With evGW@r²SCAN, we obtain for Ruddlesden-Popper Ba$_{4}$Zr$_{3}$S$_{10}$ (I4/mmm) a calculated smallest direct gap of 1.919 eV.
With PBEsol, we obtain for MnFe$_{8}$Ni$_{3}$ (Pmmm) (under 10 GPa pressure) a density of states within about 0.4 eV of the Fermi level of 1.181 states/eV per atom, a spin polarisation near the Fermi level of -25.77 % and a largest spin moment on one atom of 2.719 μB.
Calculations on BaZrN$_{2}$ (P4/nmm) with r2SCAN yield a calculated smallest direct gap of 1.457 eV. In the lab, it shows a smallest direct gap of 1.99 eV (298 K, diffuse reflectance).
With PBEsol, we obtain for Co$_{8}$NiIr (P3m1) a density of 10.98 g/cm³, a mean distance to the nearest neighbour of 2.429 Å, a lattice constant a of 2.519 Å, a lattice constant c of 19.88 Å and a mean distance from the Ir site to its 12 nearest neighbours of 2.555 Å.
Calculations on Y$_{6}$CSb$_{2}$S$_{3}$ (C2/m) with MACE-MPA-0 (machine-learned potential) yield a bulk modulus of 59 GPa.
With r2SCAN, we obtain for CoPtCu5 (Cm) a density of states within about 0.2 eV of the Fermi level of 0.414 states/eV per atom, a spin polarisation near the Fermi level of -28.59 % and a largest spin moment on one atom of 1.867 μB.
Calculations on Mg$_{2}$CdPbSeTe$_{3}$ (Pm) with PBEsol yield a mean electron effective mass of 0.25 electron masses.
With AM05, we obtain for Lu2InSi2 (Immm) a density of states within about 0.2 eV of the Fermi level of 0.433 states/eV per atom.
With HSE06+D3, we obtain for C$_{4}$H$_{10}$Cl$_{2}$N$_{10}$Zn (C2/c) (+2.4% (001) biaxial strain) a calculated smallest direct gap of 5.735 eV, an energy relative to the unstrained cell of 0.791 meV/atom and a mean in-plane stress, positive in tension of 0.517 GPa.
With r2SCAN, we obtain for Pb$_{2}$MgSi$_{2}$O$_{7}$ (P$\bar{4}$2$_{1}$m) a hole mass (harmonic mean over directions) of 2.561 m_e, a shear modulus (Hill average) of 38.55 GPa, a Young's modulus (Hill average) of 99.84 GPa, an elastic constant C11 of 134.2 GPa and an elastic constant C12 of 62.86 GPa.
Calculations on TiTa$_{2}$VC$_{4}$ (R3m) with r2SCAN yield a formation energy of -0.77 eV per atom.
With PBEsol, we obtain for trigonal potassium hexafluorogermanate (+2.4% (0001) biaxial strain) an energy relative to the unstrained cell of 2.419 meV/atom and a mean in-plane stress, positive in tension of 1.604 GPa.
With PBEsol, we obtain for MgZnPt6 (Fm-3m) (-2.4% biaxial strain in the (111) plane) a volume of 14.3 Å³ per atom.
With LDA, we obtain for PuNi$_{5}$ (P6/mmm) (+1% (0001) biaxial strain) a net magnetic moment of 0.52 μB per atom.
Calculations on PbCd$_{4}$Se$_{5}$ (R3m) with HSE06 yield a calculated band gap of 1.64 eV.
Calculations on UCoGa (P$\bar{6}$2m) with PBEsol+SOC yield a net magnetic moment of 0.29 μB per atom. Experiment gives UCoGa (P-62m) a saturation moment per atom of 0.2167 μB (spontaneous magnetization).